According to r2SCAN-L, rhombohedral Al2 Ru5 (space group R-3m) has a net magnetization of 0.3 μB/atom. According to r²SCAN, orthorhombic Al2 O5 Zr1 (space group Cmcm) (biaxial ε<sub>∥</sub> = -0.5%, (001) plane) has an average volume per atom of 11 Å³/atom. According to r2SCAN+D3(BJ)-ATM, tetragonal Rb2 Se4 Ta1 Tl1 (space group I-42m) has a lowest ω<sub>opt</sub>(Γ) (< 0 if imaginary) of 37.04 cm⁻¹, an average high-frequency dielectric constant of 4.743, a directionally averaged long-wavelength refractive index of 2.178 and an optical anisotropy Δn (n<sub>e</sub> − n<sub>o</sub>) of 0.376. At the PBEsol level, hexagonal C2 In1 Nb4 S1 (space group P-6m2) shows a lowest ω<sub>opt</sub>(Γ) (< 0 if imaginary) of 76.98 cm⁻¹, a phonon-limited basal-plane resistivity at 300 K of 15.07 uOhm cm, a c-axis electron-phonon resistivity at 300 K of 77.47 uOhm cm, an electron-phonon coupling strength λ of 0.357 and an electron mean free path λ (300 K) of 7.386 nm. According to r²SCAN, Zn4SSeTe2 (space group Cm) has an average volume per atom of 25 Å³/atom. At the PBEsol level, trigonal Al2 Mg1 Pt2 Y1 (space group P-3m1) shows a density of states within about 0.2 eV of the Fermi energy of 0.478 states/eV per atom, an isotropic shear modulus μ (Hill approximation) of 46.83 GPa, a modulus of elasticity (Hill average) of 123.4 GPa, a C<sub>11</sub> of 221.6 GPa, a C<sub>12</sub> of 106.9 GPa and a C<sub>13</sub> of 71.82 GPa. At the evGW@r2SCAN level, Ruddlesden-Popper Ba2ZrO4 (space group I4/mmm) shows a computed bandgap energy of 5.2 eV. According to HSE06, monoclinic Ag2 Al2 Ga1 (space group P2/m) (remark: doubtful: it includes the strain energy of another functional's geometry) has an E<sub>f</sub> of 0.1 eV/atom. At the r²SCAN level, Cu2GaScS4 (space group I-42m) (on the lattice of Cu2GaAlS4) (remark: without LO-TO splitting) shows a highest Γ-point phonon frequency of 413 cm⁻¹. According to HSE06, monoclinic Ag1 Bi1 Zn1 (space group C2/m) has a computed bandgap energy of 0.0 eV. At the r2SCANh level, Sr2CaI6 (space group P-62m) (remark: doubtful: it includes the strain energy of another functional's geometry) shows a ΔH<sub>mix</sub> relative to SrI<sub>2</sub> (P-62m) and CaI<sub>2</sub> (P-62m) of -7.888 meV atom⁻¹. According to PET-OMAD-S (machine-learned potential), tetragonal Cu2 Mg3 Rh1 (space group P4/mmm) has a compression modulus of 83 GPa. According to HSE06, tetragonal Be1 Mg3 Se4 (space group I-42m) has an E<sub>f</sub> of -1.3 eV/atom. According to PBEsol, orthorhombic Hf6 In1 Mo3 Tl2 (space group Cmmm) has a longitudinal sound speed in the polycrystalline material of 3.939 km/s, a shear sound speed (polycrystalline) of 2.024 km/s and a θ<sub>D</sub> from elastic constants of 250.1 K. According to BEEF-vdW, monoclinic N3 Nb2 Ti1 (space group Cm) has a density of states within about 0.2 eV of the Fermi energy of 0.555 states/eV per atom. At the rSCAN level, cubic In1 Pt1 Ti6 (space group Pm-3) shows an E<sub>f</sub> of -0.4 eV/atom. At the LDA level, orthorhombic Cu2 S3 Si1 (space group Cmc2<sub>1</sub>) (uniaxial [100] strain of -1%) shows an energy difference ΔE with respect to the unstrained lattice of 0.628 meV atom⁻¹ and a uniaxial stress (tension positive) of -1.206 GPa. According to HSEsol+SOC, tetragonal Ba1 Pt2 Y1 (space group P4/mmm) has an average volume per atom of 24 Å³/atom. At the HSE06 level, Cs2Na2ZrS3Se (space group P1) (on the lattice of Cs2Ag2ZrS3Se) shows a computed direct gap E<sub>g</sub>,dir of 3.823 eV. According to GAM, orthorhombic In5 Sb3 Te3 (space group Pmm2) has an E<sub>f</sub> of -0.1 eV/atom. According to PBEsol, wurtz-stannite CZSiS (biaxial ε<sub>∥</sub> = +0.75%, (001) plane) has an average volume per atom of 18 Å³/atom. Experimentally, unstrained Cu2ZnSiS4 (Pmn21) has a volume of 18.26 Å³/atom (296 K, diffraction). According to HSE06, hexagonal Al3 Co1 Ga2 Nb3 (space group P-62m) has a computed bandgap energy of 0.0 eV. At the r²SCAN level, elpasolite cesium sodium iron chloride ([001], [110] shear strain component = +2.25%) shows a lowest ω<sub>opt</sub>(Γ) (< 0 if imaginary) of 50.70 cm⁻¹. At the PBEsol level, rhombohedral Ca1 N2 Zr1 (space group R-3m) shows a computed direct gap E<sub>g</sub>,dir of 0.984 eV. At the PET-MAD-S 1.6 (machine-learned potential) level, tetragonal In1 Ti5 (space group P4/mmm) shows a C<sub>11</sub> of 87.67 GPa, a C<sub>12</sub> of 124.8 GPa, a C<sub>13</sub> of 82.21 GPa, a C<sub>33</sub> of 136.8 GPa and a C<sub>44</sub> of 56.42 GPa. According to PBEsol, MgSe (space group P42/mnm) has a computed bandgap energy of 2.5 eV. Measurements on MgSe (zincblende, F-43m) find a band gap of 4.0 eV. At the PBEsol level, rocksalt hafnium mononitride (biaxial ε<sub>∥</sub> = -1%, (111) plane) shows a density of states within about 0.2 eV of the Fermi energy of 0.295 states/eV per atom, a mean magnitude of the group velocity on the Fermi surface of 11.02 10⁵ m/s, a direction-averaged Drude plasma frequency of 9.308 eV, an unscreened plasma energy in the basal plane of 9.296 eV, a c-axis Drude plasma frequency of 9.333 eV and a direction-averaged ρλ of 6.533 10⁻¹⁶ Ω m². When HfN (Fm-3m) is measured, the plasma energy is 8.01 eV (film, 295 K, Drude-Lorentz fit to published optical spectra) and the plasma energy is 8.09 eV (film, 295 K, Drude-Lorentz fit to published optical spectra). At the PBEsol+U level, monoclinic Ba2 O9 V3 (space group P2<sub>1</sub>) shows a net magnetization of 0.1 μB/atom. At the rVV10 level, orthorhombic Ag1 H1 Se1 (space group Aem2) (biaxial ε<sub>∥</sub> = +1%, (100) plane) shows a computed direct gap E<sub>g</sub>,dir of 1.605 eV. According to GFN1-xTB (tight binding), tetragonal B2 N1 P1 (space group P-4m2) (biaxial ε<sub>∥</sub> = +0.8%, (001) plane) has an average electron effective mass of 0.63 m0. According to rVV10, trigonal As1 Cl1 Se1 (space group P3m1) (under 1 GPa) has an average volume per atom of 24 Å³/atom. According to r²SCAN, rhombohedral Cl6 Sn1 Zr1 (space group R-3) (uniaxial [0001] strain of -0.8%) has an average volume per atom of 28 Å³/atom.